{"formula": "LiAlS2", "sg": "I-42d", "xc": "r2SCAN", "unit cell dimension a [Å]": 5.569, "lattice constant c [Å]": 10.21, "theoretical density [g/cm3]": 2.056, "mean distance to the closest neighbouring atom [Å]": 2.305}
{"formula": "YNi3Au2", "sg": "P6/mmm", "xc": "PBEsol", "formation energy per atom [eV per atom]": -0.36}
{"formula": "ScPt6Zn", "sg": "P4/mmm", "xc": "HSE06", "calculated band-gap energy [eV]": 0.00}
{"formula": "Al2BP3", "sg": "P3m1", "case": "+1% strain applied along the [0001] axis", "xc": "PBEsol", "total energy per atom referenced to zero strain [meV/atom]": 1.101, "uniaxial stress (tension positive) [GPa]": 2.084}
{"formula": "MgBeSi2As4", "sg": "I-4", "xc": "r²SCAN+rVV10+SOC", "formation energy per atom [eV per atom]": -0.31}
{"formula": "Li2PdAl", "sg": "F-43m", "xc": "r²SCAN+SOC", "mean atomic volume [Å^3/atom]": 13.9, "experimental value": "volume 13.72 Å³/atom (diffraction)"}
{"formula": "ZrNb2Se4Te2", "sg": "P3m1", "xc": "rVV10", "remark": "without LO-TO splitting", "ω_max(Γ) [1/cm]": 269}
{"formula": "Pd3FeZn2", "sg": "P4/mmm", "case": "lattice parameters set to Pd3FeCu2 values", "xc": "MS-B86bl", "calculated band-gap energy [eV]": 0.00}
{"formula": "Ga3BN3As", "sg": "P3m1", "xc": "PBEsol", "bulk modulus K [GPa]": 165}
{"formula": "CaPb2WO6", "sg": "C2/m", "xc": "G0W0+BSE", "Eb (lowest direct exciton) [eV]": 0.447, "photon energy of the first optically allowed exciton resonance [eV]": 2.731, "refractive index at λ = 589 nm from the Bethe–Salpeter equation": 2.752}
{"formula": "ordered GaP0.25Sb0.75", "sg": "P3m1", "xc": "r2SCAN", "remark": "without LO-TO splitting", "ω_max(Γ) [1/cm]": 343}
{"formula": "TiZr2Al", "sg": "I4/mmm", "xc": "HSE06", "remark": "doubtful: it includes the strain energy of another functional's geometry", "formation energy per atom [eV per atom]": -0.23}